Simulation summary

At the PBE+D3 level, Ce3Ga3Ge2O10S3 [P-62c] shows a computed VBM–CBM gap of 0.08 eV.
Experimentally, SrAl2O4 (P21) has a band gap of 6.5 eV. According to evGW0, monoclinic SrAl2O4 (r²SCAN-relaxed geometry) has a computed VBM–CBM gap of 7.67 eV.
According to PBE0, F4 Sn1 [I4/mmm] has a computed VBM–CBM gap of 6.51 eV.
As measured, In2 Li2 Se6 Si1 (Cc) has a band gap of 2.54 eV (powder). According to SCAN, In2 Li2 Se6 Si1 [Cc] has a computed VBM–CBM gap of 1.93 eV.
In experiments on B2S3 (phase not stated), the band gap is 3.7 eV. According to r²SCAN, monoclinic B2S3 has a computed VBM–CBM gap of 2.57 eV.
According to B3LYP, B12 H10 O24 Zn1 [P2_1/c] has a computed VBM–CBM gap of 8.01 eV.
Experimentally, ZrW2O8 (P213) has a band gap of 4.0 eV. At the G0W0@HSE06 level, cubic ZrW2O8 [P2_13] (r²SCAN-relaxed geometry) shows a computed VBM–CBM gap of 6.42 eV.
According to B3LYP, Ba2V4Te3O18 [C2/c] (on the r2SCAN structure) (remark: it relaxed far from the starting structure) has a computed VBM–CBM gap of 4.54 eV.